Calculated properties

| crystal | symmetry | case | method | result | experimental value |
|---|---|---|---|---|---|
| LaCu2 | P6/mmm | - | r2SCAN | volumetric mass density 7.139 g/cc; average nearest-neighbor distance 2.702 Å; lattice parameter along the a axis 4.296 Å; lattice parameter c 3.871 Å; average nearest-neighbor distance at the 3-coordinate Cu site 2.480 Å | a = 4.346, c = 3.82 Å (300 K, powder X-ray diffraction) |
| LiPSe2 | Cc | +2.4% biaxial strain in the (100) plane, other dimensions held | PBEsol | electron effective mass m* 0.36 m0 | - |
| ZrGeO4 | I41/a | +1.5% uniaxial strain along [001] | HSE06@PBE | computed E_gap 5.96 eV | - |
| Br3Cl3Cs2Zn2 | P-6m2 | - | PET-OMat-S (machine-learned potential) | V/N 32.1 Å^3/atom | - |